DFT results

Formula; Space group; Case; Functional; Remark; Result; lab value
tetragonal Ti12Cu3Ni; I4/mmm, no. 139; -; r2SCAN meta-GGA; -; "mass per unit volume 5.496 g/cm³; average nearest-neighbour interatomic distance 2.708 angstrom; unit-cell edge length a 5.787 angstrom; unit-cell edge length c 14.86 angstrom; average bond length from Cu to its 12 closest atoms 2.746 angstrom; average bond length from Ni to its 12 closest atoms 2.732 angstrom"; -
tetragonal Al2CS; I-42d, no. 122; (110) surface, 5.3-Å-thick slab; rMS-RPBEl; -; valence band maximum below the vacuum level 4.96 eV; -
orthorhombic ZrTi2WN2; Amm2, no. 38; (010) surface, 3.5-Å-thick slab; r2SCAN meta-GGA; -; electron work function 3.60 eV; -
monoclinic Ca4H6BrCl; C2/m, no. 12; -; GLLB-SC; -; harmonic mean of the directional hole effective masses 0.384 m_e; -
orthorhombic Co2Pt3Cu7; Cmmm, no. 65; -; HSE06 hybrid DFT; -; calculated band-gap energy 0.00 eV; -
tetragonal RhCu4Zn5; P4/mmm, no. 123; (110) surface, 8.3-Å-thick slab; HSE06 hybrid DFT; -; calculated band-gap energy 0.00 eV; -
Pd2Au4In3; C2/c; -; r2SCAN meta-GGA; -; formation energy per atom -0.30 eV per atom; -
tetragonal Y4Al2O; I4/mmm, no. 139; (100) surface, 4.5-Å-thick slab; DFT (PBEsol); -; electronic DOS in a window of about ±0.2 eV centered on the Fermi energy 0.876 states/eV per atom; -
cubic MnCo2Al; Fm-3m, no. 225; -; r2SCAN meta-GGA; -; "electronic DOS in a window of about ±0.4 eV centered on the Fermi energy 0.694 states/eV per atom; DOS spin polarization near EF 31.67 %; largest local spin magnetic moment μ_spin 2.896 μ_B"; -
monoclinic SbP5; P21/m, no. 11; (001) surface, 16.3-Å-thick slab; r2SCAN meta-GGA; -; "average nearest-neighbour interatomic distance 2.264 angstrom; extent of the slab's atomic coordinates along the surface normal 16.33 angstrom; shortest interatomic distance 2.186 angstrom"; -
monoclinic SnGeTe2; Cm, no. 8; (010) surface, 4.3-Å-thick slab; HISS; -; valence band maximum below the vacuum level 4.87 eV; -
hexagonal AmCl3; P63/m, no. 176; (0001) surface, 8.2-Å-thick slab; GAM; doubtful; electron work function 6.71 eV; -
monoclinic Ta2CrS5Se; Cm, no. 8; -; r2SCAN+D3(BJ); -; volume per atom 19.4 Å3/atom; -
rhombohedral Be17Hf2; R-3m, no. 166; neutral Be vacancy (V_Be) (10-fold site), 38-atom supercell, Be-rich conditions; r2SCAN meta-GGA; -; defect formation enthalpy ΔHf 2.06 eV; -
triclinic SiO2; P1, no. 1; -; DFT (PBEsol); -; volume per atom 17.2 Å3/atom; volume = 14.74 Å³/atom (diffraction)
hexagonal Ca5Ir3O12; P-62m, no. 189; Na substitutional on Ir (Na_Ir), 1-in-6 replacement; SCAN; doubtful: it includes the strain energy of another functional's geometry; substitution energy 1.42 eV; -